Calculations on the strontium palladium hydride SrPdH4 (#71) ([001]–[100] shear strain: +1.5%) with HSEsol yield a calculated smallest direct gap of 3.173 eV, an energy relative to the unstrained cell of 0.093 meV/atom and a shear stress of 0.167 GPa.
With WC+SOC, we obtain for intermetallic Lu2PdAg (#123) (at the lattice parameters of Y2PdAg) a density of states within about 0.2 eV of the Fermi level of 0.666 states/eV per atom.
Calculations on Hg8S3Se5 (R3m) with r2SCAN meta-GGA yield a lowest optical phonon at the zone centre (negative if imaginary) of 12.21 cm⁻¹.
Calculations on the rhodium nickel germanide Rh2NiGe (#123) with HSE06 hybrid DFT yield a formation energy of -0.4 eV per atom.
Experimentally, BaCu2GeS4 (P31) has a volume of 21.65 Å³/atom (diffraction). With r2SCAN+D3(BJ)-ATM, we obtain for BaCu2GeS4 (#152) a volume of 21 Å³ per atom.
With HISS, we obtain for KGaO2 (potassium metagallate) (#33) a lowest optical phonon at the zone centre (negative if imaginary) of 67.41 cm⁻¹.
With r2SCAN meta-GGA, we obtain for RbBrF (#139) a formation energy of -2.0 eV per atom.
With DFT (PBEsol), we obtain for the rubidium mercury zinc fluoride Rb2HgZnF6 (#225) a bulk modulus of 68 GPa.
Experiment gives unstrained CdS (zincblende, F-43m) a band gap of 2.46 eV (298 K). Calculations on zinc-blende cadmium sulfide (+1.5% axial strain in the [111] direction) with HSE06 hybrid DFT yield a calculated band gap of 2.1 eV.
With DFT (PBEsol), we obtain for Sc4SnO8 (C2/m) an elastic Debye temperature of 497.1 K.
In the lab, GeS2 (amorphous) shows an optical gap of 3.15 eV. Calculations on GeS2 (germanium disulfide) (#92) with r2SCAN-L yield a calculated band gap of 1.9 eV.
Calculations on Pb2CdO2ICl (#8) with DFT-LDA yield a mean electron effective mass of 0.42 electron masses.
Calculations on the tantalum tungsten oxide Ta2WO8 (#8) with r2SCAN meta-GGA (remark: doubtful: two programs disagree under PBEsol) yield a lattice constant c of 3.890 Å.
With DFT (PBEsol), we obtain for VCrPt4 (Pmmm) (-3% uniaxial strain along [010]) a volume of 14 Å³ per atom.
Calculations on Sr2MnSnO6 (I4/m) (+2.4% biaxial strain in the (001) plane) with r2SCAN meta-GGA (remark: without LO-TO splitting) yield a highest zone-center phonon frequency of 771 cm⁻¹.
Calculations on HfV2B6 (P6/mmm) with optB86b-vdW yield a volume of 9 Å³ per atom.
Calculations on intermetallic PtRh3 (#221) with r2SCAN meta-GGA (remark: doubtful: two programs disagree under PBEsol) yield a density of 14.84 g/cm³.
Measurements on Ta3AlC2 (P63/mmc) find a volume of 13.32 Å³/atom (293 K, diffraction). Calculations on Ta3AlC2 (P63/mmc) with r2SCAN meta-GGA yield a volume of 13 Å³ per atom.
With r2SCAN meta-GGA, we obtain for intermetallic HfIr2Cu (#139) a density of 17.24 g/cm³, a mean distance to the nearest neighbour of 2.738 Å, a lattice constant a of 4.039 Å, a lattice constant c of 7.398 Å and a mean distance from the Hf site to its 12 nearest neighbours of 2.778 Å.
With PET-OMat-S (machine-learned potential), we obtain for InSi3C3N (Pm) a bulk modulus of 183 GPa.
With PBEsol+D3(BJ), we obtain for the silver sodium tin fluoride AgNaSn2F6 (#146) (remark: doubtful: it includes the strain energy of another functional's geometry) a formation energy of -2.1 eV per atom.
With PET-OMAD-S (machine-learned potential), we obtain for ordered Sn0.6Si0.4 (#160) a formation energy of 0.1 eV per atom.
Calculations on the manganese rhodium boride Mn2RhB2 (#65) ([010]–[001] shear strain: +1.5%) with HSE06 hybrid DFT yield a calculated band gap of 0.0 eV.
Calculations on antiperovskite Cr3PtN with r2SCAN meta-GGA (remark: not the ground state; doubtful; without LO-TO splitting) yield a highest zone-center phonon frequency of 661 cm⁻¹.